Calculated properties

With PBEsol, we obtain for Cu3YLa2O6 in C2/m (biaxially strained by -1.5% in the (001) plane) (remark: doubtful) a hole mass (harmonic mean over directions) of 1.957 m_e. Calculations on C14N2H6SeS in P1 with r2SCAN+rVV10 yield a calculated band gap of 1.59 eV. With r2SCAN+D3(BJ), we obtain for AsSb5 in Cm (biaxially strained by -0.8% in the (001) plane) a volume of 31.4 Å³/atom. Calculations on Pd10AlGaAs2 in I4/mmm with r2SCAN yield a calculated band gap of 0.00 eV. Calculations on NiPdFe in I4mm with PBEsol yield a density of states within about 0.2 eV of the Fermi level of 0.763 states/eV per atom, a mean Fermi velocity of 3.980 10⁵ m/s, a spin polarisation near the Fermi level of -55.08 %, a shear modulus (Hill average) of 86.53 GPa, a Young's modulus (Hill average) of 227.7 GPa and a largest spin moment on one atom of 2.821 μB. With r2SCAN, we obtain for HgTe in F-43m a volume of 35.6 Å³/atom. Experimentally, it has a volume of 33.70 Å³/atom (diffraction). Calculations on RhRbS2 in R-3m with PBEsol yield a volume of 20.4 Å³/atom. Calculations on Mn2HfAsP in P4/nmm with MACE-MPA-0 (machine-learned potential) yield a shear modulus (Hill average) of 42.65 GPa, a Young's modulus (Hill average) of 115.2 GPa, a highest zone-centre vibration of the computed cell of 392.1 cm⁻¹, an energy relative to the P4/mmm order of 18.79 meV/atom, a Poisson's ratio (Hill average) of 0.351 and a longitudinal speed of sound in a polycrystal of 4.494 km/s. With PET-OMAD-S (machine-learned potential), we obtain for SnPdAgAu in Ama2 (remark: without LO-TO splitting) a highest zone-center phonon of 164 cm-1. With r2SCAN+rVV10, we obtain for Hf2TiSe4Te2 in C2/m a density of states within about 0.2 eV of the Fermi level of 0.225 states/eV per atom. With PBEsol, we obtain for TaLaSn2O6 in R-3 a median energy of the optical transitions of 5.686 eV and a hole mass (harmonic mean over directions) of 0.666 m_e. Calculations on C12F8N4S2 in C2/m with r2SCAN+D3(BJ) yield a lattice constant a of 10.13 Å, a lattice constant b of 6.207 Å, a lattice constant c of 10.47 Å, a density of 2.101 g/cm³, a mean distance to the nearest neighbour of 1.358 Å and a β of the conventional cell of 92.06 °. With PBEsol, we obtain for BiLa3Se2 in P-3m1 (+1.5% biaxial strain in (0001), no Poisson relaxation) a density of states within about 0.2 eV of the Fermi level of 0.506 states/eV per atom, an energy relative to the unstrained cell of 5.926 meV/atom and a mean in-plane stress, positive in tension of 2.097 GPa. With HSE06, we obtain for Fe2MgB2 in I4/mmm (remark: doubtful: it includes the strain energy of another functional's geometry) a formation energy of 0.09 eV/atom. With SevenNet-l3i5+D3(BJ) (machine-learned potential), we obtain for Ga2Mg2S2Se3 in P-3m1 a bulk modulus of 42 GPa. With rVV10, we obtain for ordered Ti0.25Zr0.75SSe in P3m1 (remark: without LO-TO splitting) a highest zone-center phonon of 326 cm-1.